* 2H-CuGaO2 (P63/mmc), (11-20) surface, 4.5 Å film: PBEsol E_surf 1.14 J m⁻²
* zincblende cadmium telluride (F-43m, no. 216), (110) slab, 9.4 Å film: PBEsol+D3(BJ) E_vac − E_VBM 5.36 eV; vs measured: ionisation energy 5.78 eV ((110) face)
* WSSe (P-6m2, no. 187), Bi_Se center, 1 in 8: MACE-MPA-0 (machine-learned potential) (remark: doubtful: it includes the strain energy of another functional's geometry) energy of substitution 1.69 eV
* TaW intermetallic (Pm-3m, no. 221): PET-MAD-S 1.6 (machine-learned potential) bulk modulus B0 187 GPa
* GaIn2AsSb2 (Imm2, no. 44), (010) slab, 20.2 Å film: PBEsol (remark: doubtful: the gap is so narrow that the bands may be crossed or inverted) calculated energy band gap 0.05 eV
* Au2Cu intermetallic (P-3m1, no. 164), Zn_Cu center, 1 in 9: PBE unit-cell parameter a 2.895 Å, cell parameter along the c axis 6.742 Å, average distance from the dopant site to its 12 nearest neighbors 2.817 Å, volume change per atom 0.441 %
* HfTa2C3 (hafnium tantalum carbide) (I4/mmm, no. 139), Zr_Hf center, 1 in 5: SevenNet-0 (machine-learned potential) energy of substitution 0.31 eV
* LuScAlN3 (lutetium scandium aluminum nitride) (Imm2, no. 44), (010) slab, 4.5 Å film: LDA electron affinity χ 2.75 eV
* tungsten mononitride (P63mc, no. 186): r2SCAN+rVV10 density of states N(E) averaged over approximately EF ± 0.4 eV 0.652 states/eV per atom
* ilmenite-type zinc metastannate, (10-11) slab, 8.9 Å film: PBE+D3 calculated energy band gap 1.04 eV; vs measured: bulk ZnSnO3 (R-3): band gap 3.7 eV (powder, optical absorption)
* thorium germanate (I41/a, no. 88), (001) slab, 14.3 Å film: HSE06 electron affinity χ 2.23 eV
* ordered Na0.25Li0.75H (Pm-3m, no. 221): PBEsol ε∞ (isotropic average) 4.005, orientationally averaged refractive index in the long-wavelength limit 2.001, refractive index difference ne − no 0.000
* hcp Co (P63/mmc), Au substituting for Co, 6.25% Au: PBEsol density of states N(E) averaged over approximately EF ± 0.4 eV 0.952 states/eV per atom, spin polarization around the Fermi energy -55.42 %, total magnetization of the cell 23.83 μB, largest atomic spin magnetic moment 1.615 μB
* Li, (110) film, about 10 Å thick: RPBE electron work function 3.48 eV
* Au3Ag intermetallic (C2/m, no. 12), (010) slab, 8.6 Å film: PBEsol average nearest-neighbor distance 2.795 Å, film thickness (nucleus to nucleus) 7.104 Å, minimum interatomic distance 2.771 Å
* cadmium oxide, (10-10)-cut slab, about 12 Å thick: r²SCAN E_vac − E_VBM 5.67 eV
* HfTiCN (I-4m2, no. 119), neutral V_C center (next to 4 Hf and 2 Ti), 32-atom cell: PBEsol density of states N(E) averaged over approximately EF ± 0.4 eV 0.329 states/eV per atom
* CdMnCl4 (cadmium manganese chloride) (C2/m, no. 12): LDA (remark: doubtful) directionally averaged hole effective mass (harmonic mean) 1.570 m₀
* dinickel germanide (P63/mmc, no. 194), (11-20) slab, 6.0 Å film: PW91 electron work function 4.71 eV
* NaLi2Ag2F5 (sodium lithium silver fluoride) (Imm2, no. 44): vdW-DF CBM effective mass 0.56 m₀
* Au2InSnBi2 intermetallic (R3m, no. 160): PBEsol unit-cell parameter a 4.719 Å, cell parameter along the c axis 24.44 Å, density 11.05 g/cm³, average nearest-neighbor distance 2.919 Å, minimum interatomic distance 2.898 Å
* PbMgCSe (R3m, no. 160), neutral Se_C center, 28-atom cell, from the pure elements: PET-MAD-S 1.6 (machine-learned potential) ΔEf -5.49 eV
* ordered In0.8Al0.2P0.2As0.8 (R3m, no. 160): PBE bulk modulus B0 53 GPa
* pyrite-type SiP2 (Pa-3), (001) surface, 8.5 Å film: r²SCAN (remark: doubtful: it includes the strain energy of another functional's geometry) E_surf 0.61 J m⁻²